DFT results

## orthorhombic Bi$_2$Zr [Pnnm]
r2SCAN+rVV10 results
volume: 26.9 Å³ per atom

## Cs17Pr18AuS36 [Amm2]
HSEsol results
volume: 31.0 Å³ per atom

## NiTe2 [Pa-3]
DFT (r2SCAN) results
volume: 22.6 Å³ per atom
experiment: NiTe2 (P-3m1): volume 22.94 Å³/atom (diffraction)

## orthorhombic dicobalt carbide [Pnnm]
DFT (r2SCAN) results
volume: 9.0 Å³ per atom
experiment: volume 9.38 Å³/atom (diffraction)